First-principles data

formula & space group & case & experiment & theory & remark & result \\
\hline
Sr2N & No. 166 & - & - & r2SCAN+D3(BJ) & - & formation energy -0.73 eV atom⁻¹ \\
SiO2 & - & (100) slab, approximately 8 Å thick, with S on the outermost O sites & - & PBE+D3(BJ) & - & electron affinity χ 3.68 eV \\
LaYO3 & Cm & neutral La vacancy, under +4.5% of biaxial strain in the (10-10) plane, 30-atom cell, from the pure elements & - & revTPSS & doubtful: it includes the strain energy of another functional's geometry & formation enthalpy 11.95 eV \\
CdTe & - & (110) face, film 4.7 angstroms in thickness & CdTe (F-43m): electron affinity 4.28 eV & HSE06@PBE & - & electron affinity χ 3.25 eV \\
Mg2PtSi & No. 194 & neutral platinum on the silicon site, 32-atom simulation cell, with respect to the elemental phases & - & MACE-MPA-0 (machine-learned potential) & - & formation enthalpy 0.13 eV \\
SnGe & F-43m & neutral Sn vacancy, 32-atom cell, Sn-rich & - & revPBE & - & formation enthalpy 2.63 eV \\
Bi3SbSeTe5 & No. 6 & 2D form, 2 monolayers & - & HSE06@PBE & - & calculated min. direct gap 0.827 eV \\
InAl2P3 & No. 156 & neutral phosphorus vacancy (next to 3 Al and 1 In), 24-atom simulation cell, with respect to the elemental phases & - & SevenNet-0 (machine-learned potential) & - & formation enthalpy 3.01 eV \\
orthorhombic-II HfO2 & - & (001) face, film 9.8 angstroms in thickness & - & r2SCAN & - & E_surf 1.23 J m-2 \\
Ga4SeS3 & No. 156 & substitutional cadmium impurity at the gallium site (site 3 of 4), 1 of 16 replaced & - & r2SCAN+rVV10 & doubtful: the moment doesn't fit the electron count, so bands are partly filled on this k-mesh & calculated widest band gap in the vicinity of the Fermi level 1.193 eV; calculated energy gap between occupied and unoccupied states 0.000 eV \\
L12 AgPt3 & Pm-3m & - & volume 14.83 Å³/atom (diffraction) & SevenNet-l3i5 (machine-learned potential) & - & average volume per atom 16.1 A^3/atom \\
beta′-TiNi2Al & - & neutral aluminum vacancy, supercell of 32 atoms & - & r2SCAN & - & electronic density of states near the Fermi level (within about 0.4 eV) 0.766 states/eV per atom \\
GaAl2P3 & No. 21 & neutral aluminum vacancy (site 3 of 3), 24-atom simulation cell, with respect to the elemental phases & - & PBEsol & - & formation enthalpy 4.75 eV \\
BiSbSTe2 & No. 160 & - & - & HSE03 & - & calculated min. direct gap 0.736 eV \\
cubic K2SiF6 & - & (110) face, film 5.7 angstroms in thickness & - & PBEsol & - & ionization energy 8.29 eV \\
alpha-Sn & - & substitutional phosphorus dopant, 1 of 32 replaced & - & PBEsol & doubtful & electronic density of states near the Fermi level (within about 0.4 eV) 0.148 states/eV per atom \\
TiGe2O6 & No. 5 & (001) face, film 5.8 angstroms in thickness & - & HSE06 & - & calculated band-gap energy 4.20 eV \\
rhombohedral Sb2Te3 & No. 166 & 2D form, 3 monolayers & - & HSE06 & - & calculated min. direct gap 0.574 eV \\
Pb6SSe3Te2 & No. 6 & neutral sulfur on the lead site (site 2 of 6), 24-atom simulation cell, with respect to the elemental phases & - & PBEsol & - & formation enthalpy 2.08 eV \\
Cu2GaBi & No. 187 & (11-20) face, film 8.1 angstroms in thickness & - & PBEsol & - & E_surf 0.82 J m-2 \\
wurtzite ZnS & - & substitutional selenium impurity at the sulfur site, 1 of 18 replaced & - & PBE & - & a-axis lattice constant 3.854 Å; c lattice constant 6.320 Å; ⟨dNN⟩ (dopant site, 4-fold coordination) 2.448 Å; relative change in mean atomic volume 0.870 % \\
AuCu2 & No. 164 & (11-20) face, film 6.8 angstroms in thickness & - & LDA & - & calculated band-gap energy 0.00 eV \\
Sn2S3Se & P21/m & - & - & PBE+D3(BJ) & - & formation energy -0.49 eV atom⁻¹ \\
TaNbP2O10 & P4mm & - & - & PBEsol & - & hole effective mass (harmonic mean over directions) 1.888 m_e; Hill shear modulus 67.30 GPa; Hill Young's modulus EH 172.3 GPa; ω_max(Γ) of the simulation cell 1151 cm^-1; formation energy referenced to the P4/nmm phases of TaPO5 and NbPO5 0.604 meV per atom; Poisson's ratio (Voigt–Reuss–Hill average) 0.280 \\
MoReS2Te2 & No. 44 & substitutional arsenic impurity at the tellurium site (next to 2 Mo and 1 Re), 25% As doping & - & PBE & - & electronic density of states near the Fermi level (within about 0.4 eV) 0.313 states/eV per atom \\
PbGeSi14 & No. 111 & substitutional indium impurity at the silicon site (site 5 of 5), 1 of 28 replaced & - & HSE06 & - & calculated energy gap between occupied and unoccupied states 0.000 eV; highest spin moment of any atom 0.084 Bohr magnetons \\
SrF2 & No. 62 & - & - & PBEsol & - & calculated widest band gap in the vicinity of the Fermi level 7.141 eV; calculated energy gap between occupied and unoccupied states 7.141 eV \\
GeTiO3 & No. 148 & 2D form, 1L nanosheet & - & LDA+U & - & electron affinity χ 3.78 eV \\
LiMgN & No. 131 & (101) face, film 8.6 angstroms in thickness & - & PBEsol & - & E_surf 0.79 J m-2 \\
TaSTe & No. 160 & - & - & r2SCAN & - & electronic density of states near the Fermi level (within about 0.2 eV) 0.678 states/eV per atom; Fermi velocity averaged over the Fermi surface 4.159 10⁵ m/s \\
M'-type YTaO4 & - & neutral hydrogen at an interstitial site, supercell of 24 atoms & - & PBE & - & maximum atomic displacement in the host lattice 0.240 Å \\
MoSeTe & No. 164 & 2D form, 1L nanosheet & - & HSE06@PBE & doubtful & ionization energy 5.60 eV \\